Computed values

BaMnOsO6 (P312) by DFT-PBEsol -> volume per atom 14.1 Å^3/atom
HoFe3B2 (P6/mmm) by MACE-MPA-0 (machine-learned potential) -> volume per atom 11.1 Å^3/atom
TaNO2F6 (C2/m), at 1 GPa by rev-vdW-DF2 -> volume per atom 13.1 Å^3/atom
Cu3AgGa2Al2Te8 (C2), ε_biax = -0.8% in the (001) plane by SevenNet-l3i5 (machine-learned potential) -> volume per atom 28.6 Å^3/atom
beta-SnS, ε_biax = -1% in the (010) plane by DFT-PBEsol -> volume per atom 22.7 Å^3/atom; vs lab value: unstrained SnS (Pnma): volume 24.54 Å³/atom (diffraction)
D03 Fe3Al by EAM (force field) -> volume per atom 12.5 Å^3/atom
TlHO (P-1) by rev-vdW-DF2 -> volume per atom 17.1 Å^3/atom
YSc3Pd8Cu4 (Immm), ε_[001] = +0.75%, uniaxial by PET-OMat-S (machine-learned potential) -> volume per atom 16.0 Å^3/atom
C9H5N (P-1), ε_biax = -1.5% in the (001) plane by r²SCAN+D3(BJ) -> volume per atom 10.6 Å^3/atom; vs lab value: unstrained C9H5N (P-1): volume 11.57 Å³/atom (173 K, diffraction)
HfTaS2Se2 (P-3m1) by r²SCAN+rVV10 -> volume per atom 22.2 Å^3/atom
TiWRu3Al3 (Pmm2) by PET-MAD-S 1.6 (machine-learned potential) -> volume per atom 14.5 Å^3/atom
MnAl (Pm-3m) by CHGNet 0.3.0 (machine-learned potential) -> volume per atom 12.9 Å^3/atom